1. AgC2S2O6F6 (space group P-1): r²SCAN+D3(BJ) volume 13.5 Å³/atom [experiment: volume 13.86 Å³/atom (293 K, diffraction)]
2. orthorhombic perovskite BiInO3 (space group Pna21), +2.4% equibiaxial strain in (001), other strain components zero: r2SCAN (remark: without LO-TO splitting) highest Γ-point phonon frequency 561 1/cm
3. CoPtBr6 (space group R-3): HSE06 (remark: without LO-TO splitting) highest Γ-point phonon frequency 225 1/cm
4. Ba3HfZrSnO9 (space group P3m1): PBE0+SOC calculated smallest direct gap 6.626 eV
5. AgZnSn (space group P63mc): PBEsol D_calc 7.229 g cm⁻³, mean nearest-neighbour (NN) spacing 2.629 angstrom, a-axis length 4.539 angstrom, c-axis length 7.517 angstrom, Ag-site bond length averaged over the 14 nearest neighbours 3.474 angstrom
6. AgAlSSe (space group Pm): HSE06+D3(BJ) calculated smallest direct gap 1.227 eV, directionally averaged hole effective mass (harmonic mean) 0.600 m_e
7. FrNa2AsS4 (space group I-42m): HSE06 calculated energy gap 3.26 eV
8. ordered ScIn0.75Ga0.25O3 (space group P-1): r2SCAN lowest optical-branch frequency at the BZ center (negative for an imaginary mode) -98.51 1/cm, ε_∞ (isotropic average) 4.499, isotropically averaged refractive index n(λ → ∞) 2.121
9. YTiB4 (space group Pmmm), periodic 1/1 multilayer: r2SCAN N(E) within ~0.4 eV of E_F 0.221 states/eV per atom, intraband plasma frequency ω_p (isotropic average) 4.340 eV, direction-averaged ρλ 15.24 10⁻¹⁶ Ω m²
10. Mn2AlSi2 (space group P-3m1): MACE-MPA-0 (machine-learned potential) (remark: not the ground state; without LO-TO splitting) highest Γ-point phonon frequency 368 1/cm
11. YNiHgGe2 (space group I-4m2): WC calculated energy gap 0.00 eV
12. SrRuNi (space group Imma): PBEsol (remark: without LO-TO splitting) highest Γ-point phonon frequency 230 1/cm
13. AgInTe2O8 (space group C2/m): HSE06 calculated energy gap 1.95 eV
14. Ti2W3C2N3 (space group P-6m2): LDA ΔH_f -0.80 eV/atom
15. MoSi2 (space group P4/mmm): PBEsol volume 16.2 Å³/atom [experiment: MoSi2 (I4/mmm): volume 13.42 Å³/atom (diffraction)]
16. YInGa2N4 (space group P3m1): PET-OMat-S (machine-learned potential) (remark: without LO-TO splitting) highest Γ-point phonon frequency 629 1/cm